Computed values

compound & space group & case & method & remark & computed band gap [eV] & measured \\
\hline
L12 TaCo$_{3}$ & - & -1.5% uniaxial strain along [111] & rMS-RPBEl & - & 0.0 & - \\
C10H7Sb3 & P-1 & - & rVV10 & - & 0.7 & - \\
AgBC$_{4}$P$_{4}$ & P$\bar{4}$3m & - & HSE03 & - & 3.8 & - \\
ferroelectric LiNbO$_{3}$ & R3c & - & HSE06@PBE & - & 5.5 & optical gap 3.8 eV (optical absorption) \\
SrMg$_{2}$Sb$_{2}$O$_{8}$ & R$\bar{3}$ & +1.5% biaxial strain in the (0001) plane & revTPSS & - & 2.1 & - \\
wurtzite-kesterite Ag$_{2}$ZnSiS$_{4}$ & - & +1.5% uniaxial strain along [001] & GLLB-SC & - & 3.2 & unstrained Ag2ZnSiS4 (Pc): optical gap 3.28 eV \\
Au$_{2}$Pt$_{7}$ & P$\bar{3}$1m & - & GGA-PBEsol & - & 0.0 & - \\
CaMn$_{2}$O$_{5}$ & Pmmn & +3% uniaxial strain along [001] & HSE & - & 2.0 & - \\
Mn2FeIr2CoAl2 & P-4m2 & - & TM & - & 0.0 & - \\
CsMnFeCl$_{6}$ & P$\bar{3}$1m & - & WC & - & 0.0 & - \\
CBrN & Pmmn & +1.6% biaxial strain in the (010) plane & DD-r2SCANH & - & 8.7 & - \\
SnGeBi$_{4}$Te$_{8}$ & Cm & -1.5% uniaxial strain along [010] & HSE06@PBE & doubtful: the k-points may have missed a band edge, or a crossing of bands & 0.3 & - \\
NaCN & Cc & at 0.5 GPa & DD-r2SCANH & - & 9.7 & - \\
ZnGa$_{2}$SnO$_{6}$ & R3 & +1% uniaxial strain along [11-20] & HSE & - & 3.7 & - \\
monoclinic AgCNS & - & -1% biaxial strain in the (100) plane & LC-ωPBE & - & 8.5 & AgCNS (C2/c): band gap 3.4 eV (powder, nanostructure, diffuse reflectance) \\
NiRhAl$_{2}$ & Fm$\bar{3}$m & - & AM05 & - & 0.0 & - \\
SrYAuS$_{3}$ & Cmcm & - & revM11 & - & 7.4 & - \\
PtZn$_{7}$Ag & Fmm2 & - & HSE & - & 0.0 & - \\
Ti2Cr2C3N & R-3m & - & PBEsol+DMFT & - & 0.0 & - \\
TiMn2S6 & C2/m & at 4 GPa & PBEsol+DMFT & - & 0.0 & - \\
WTiS$_{2}$Se$_{2}$ & P$\bar{6}$m2 & -2.4% biaxial strain in the (0001) plane & rev-vdW-DF2 & - & 0.0 & - \\
Zn4Cd6SeSTe8 & P1 & +1% biaxial strain in the (001) plane & r²SCAN & - & 1.2 & - \\
SnReS4 & C2/m & at 2 GPa & HSE & - & 0.0 & - \\
Na$_{2}$LiCoH$_{6}$ & Fm$\bar{3}$m & - & HSE & - & 4.6 & - \\
NpAlGa & P6/mmm & +3.6% biaxial strain in the (0001) plane, other dimensions held & optB86b-vdW & - & 0.0 & - \\
YGa & Cmcm & +1% uniaxial strain along [100] & HSE & - & 0.0 & - \\
In$_{5}$GaN$_{5}$As & P3m1 & - & r²SCAN & - & 0.0 & - \\
Ta$_{2}$Re$_{2}$S$_{7}$Te & P3m1 & - & r2SCAN+D3(BJ) & - & 0.0 & - \\
ZrSe$_{2}$ & P4/nmm & - & PBEsol+SOC & - & 0.0 & ZrSe2 (P-3m1): band gap 1.18 eV \\
SiSeS & Pbcm & Pbcm order with 33% unlike pairs & GLLB-SC & - & 4.3 & - \\
Ta$_{2}$WFe & P4/mmm & spins ferromagnetic & HISS & - & 0.0 & - \\
MgZn$_{3}$STe$_{3}$ & Amm2 & +2% uniaxial strain along [100] & GW (G₀W₀@PBE) & - & 1.3 & - \\